Ni3N in P6322, +2% biaxial strain in the (0001) plane | PET-OMat-S (machine-learned potential) | average volume per atom: 10.0 Å³/atom
Bi2CuNi3 in P-6m2 | r²SCAN | average volume per atom: 15.9 Å³/atom
Pt2GeSi in Pmc21 | SevenNet-0 (machine-learned potential) | average volume per atom: 16.4 Å³/atom
C14 Mn2Zr | PET-OMat-S (machine-learned potential) | average volume per atom: 14.4 Å³/atom
MnTiSr2O6 in Fm-3m | PBE+U | average volume per atom: 11.8 Å³/atom
cubic perovskite lead metastannate | TPSS | average volume per atom: 13.6 Å³/atom; vs experimental value: PbSnO3 (Fd-3m): volume = 15.39 Å³/atom (diffraction)
Zn2SSe in P3m1 | DFT-LDA | average volume per atom: 20.2 Å³/atom
Ti2LuLaO6 in P4/mmm | MACE-MPA-0 (machine-learned potential) | average volume per atom: 11.9 Å³/atom